Calculated properties

- cubic zinc rhodate (ZnRh2O4) in Fd-3m, cubic: DD-RSH-CAM with spin-orbit coupling computed band-gap energy 3.70 eV [expt.: band gap = 2.2 eV (spinel, approximate value)]
- orthorhombic La3BiO7 in Cmcm, orthorhombic: r2SCAN ρ 7.09 g/cc, cohesive energy 6.01 eV/atom
- (100) monoclinic RhBiSb surface in P2_1/c, monoclinic: RPBE work function φ 4.21 eV
- (101) monoclinic Mg2Cd2Te3Se surface in C2, monoclinic: r2SCAN+rVV10 specific surface energy 0.44 J/m2
- tetragonal MnFe8 in I4/mmm, tetragonal: r2SCAN elongation ratio of the Wulff shape 1.01, ECS flatness 1, proportion of the equilibrium particle surface occupied by the dominant facet type 23 %, mean specific surface energy of the Wulff polyhedron 2.378 J/m2, energy of formation for a particle 5 nanometres in size 0.265 eV/atom, equilibrium crystal shape (ECS) sphericity Ψ 0.97
- (100) cubic Zr2TcTl surface in Fm-3m, cubic: r2SCAN work function φ 3.82 eV
- HfZr2N in Cmc21, dilute Mo solute: r2SCAN enthalpy of dissolution per Mo atom 1.17 eV, dissolution energy of molybdenum at saturation 1.40 eV, Mo solute misfit volume ΔV -8.5 Å3
- La4Ga6O15 in Ima2, (210) surface: r2SCAN specific surface energy 1.25 J/m2
- (001) tetragonal Mn6ZnGaN2 surface in P4/mmm, tetragonal: r2SCAN specific surface energy 1.23 J/m2
- perite PbBiO2Cl: r2SCAN net magnetization 0.00 Bohr magnetons per atom
- (11-23) rhombohedral Mg4ZnSe5 surface in R3m, rhombohedral: r2SCAN+rVV10 specific surface energy 0.73 J/m2
- fluorite-type barium difluoride: HSE06 computed band-gap energy 8.83 eV [expt.: band gap = 10.5 eV]